Computed values

PbFeRu2 (110) surface (Fm-3m), film thickness 11.0 Å by DFT (PBE) → work function 4.39 eV
HfNbNO3 (P21), (100) surface, 9.9 Å film by DFT (PBEsol) → surface energy 1.36 J/m2
WMo3P4Br4, 2D slab by DFT (PBE) (remark: doubtful) → electron affinity 3.15 eV
NaCl-type stannous selenide by DFT (PBE) → volume 27.9 Å³/atom; vs observed: volume 27.27 Å³/atom (diffraction)
Sn2Pb3GeP6 (P31m) by r²SCAN+D3(BJ) → volume 29.3 Å³/atom
W2NbHfC3 (11-20) surface (R3m), film thickness 6.3 Å by r2SCAN meta-GGA → density of states within about 0.2 eV of the Fermi level 0.511 states/eV per atom
VNbN2 (11-20) surface (P3m1), film thickness 7.7 Å by MACE-MPA-0 (machine-learned potential) → surface energy 1.26 J/m2
HgCd2STe2 (010) surface (Imm2), film thickness 8.9 Å by WC → calculated band gap 0.87 eV
ZnMg3O4 (11-20) surface (R-3m), film thickness 6.0 Å by r2SCAN meta-GGA → electron affinity 2.93 eV
O1-nickel(IV) oxide, 2D slab, 2-layer stack by PBE+D3(BJ) → mean electron effective mass 0.91 m_e
AlGa4Sb5 (Cm) by r2SCAN meta-GGA → calculated band gap 0.50 eV; vs observed: Al0.2Ga0.8Sb (alloy, F-43m): band gap 0.94 eV (300 K, cast ingot, p-type 8.6e17 to 2.8e18 cm-3, optical)
zirconium chloride (ZrCl4) (P2/c), neutral point defect V_Cl (2-fold site), 30 atoms per supercell by PBE+D3(BJ) → net spin moment of the cell 1 μB, largest spin moment on one atom 0.358 μB
InGa2As2Sb (P3m1), (11-20) surface, 6.4 Å film by r²SCAN+D3(BJ) → ionization energy 5.12 eV
Pt4MoV (100) surface (C2/m), film thickness 16.8 Å by MACE-MPA-0 (machine-learned potential) → surface energy 2.14 J/m2
Al4GaP5 (R3m) by PET-OMAD-S (machine-learned potential) (remark: without LO-TO splitting) → highest zone-center phonon frequency 466 cm-1
TaNbO5 (Pmn21), (100) surface, 9.5 Å film by HSE06@PBE → calculated smallest direct gap 4.228 eV
MoNbGe2Si2 (P1) by DFT (PBE) → density of states within about 0.4 eV of the Fermi level 0.304 states/eV per atom
RuGe2, thin (111)-oriented layer, approx. thickness 14 Å, Ir instead of the outermost Ge by DFT (PBE) → work function 5.58 eV
MgC2 (I4/mmm), (001) surface, 8.4 Å film by DFT (PBE) → ionization energy 6.96 eV
phosgenite-type Pb2CO3Br2, point defect Te_Br (13-fold site), 1/8 substitution by DFT (PBEsol) (remark: doubtful: the moment doesn't fit the electron count, so bands are partly filled on this k-mesh) → net spin moment of the cell 0.795 μB, largest spin moment on one atom 0.271 μB
BiSbSe3 (R3m) by SevenNet-l3i5+D3(BJ) (machine-learned potential) → lowest optical phonon at the zone centre (negative if imaginary) 43.76 cm⁻¹
Al5P2As3 (I-4m2) by r²SCAN+D4 → calculated smallest direct gap 1.885 eV
FeCo (P21/m), neutral point defect Fe_Co, 32 atoms per supercell by r2SCAN meta-GGA → density of states within about 0.4 eV of the Fermi level 0.518 states/eV per atom, spin polarisation near the Fermi level -50.36 %, net spin moment of the cell 75.53 μB, largest spin moment on one atom 2.901 μB
InBiSe3 (R3m), 2D slab, 3-layer stack by HSE06@PBE → calculated smallest direct gap 1.194 eV